## W2MoGeSi5 [I4mm]
PBEsol results
volume: 14 Å3/atom

## cubic GaAs
PBE+D3(BJ) results
volume: 23 Å3/atom
lab value: volume = 22.59 Å³/atom (diffraction)

## YbReMnSb2 [P3m1]
CHGNet 0.3.0 (machine-learned potential) results
remark: doubtful: it relaxed to a cell whose proportions differ from the given one's by over 8%
volume: 23 Å3/atom

## Pt5InP [P4/mmm], -0.5% biaxial strain in the (110) plane
PET-MAD-S 1.6 (machine-learned potential) results
volume: 16 Å3/atom

## PbVO2S [P4/mmm, #123], at 3 GPa
MACE-MPA-0 (machine-learned potential) results
volume: 16 Å3/atom

## SnSi3Se8 [P-4, #81]
LDA results
volume: 25 Å3/atom

## 1T-TiSSe [P3m1, #156]
r²SCAN+D3(BJ) results
volume: 20 Å3/atom

## Fe2PtMn9 [P4/mmm, #123], +3% uniaxial strain along [100]
LDA results
volume: 11 Å3/atom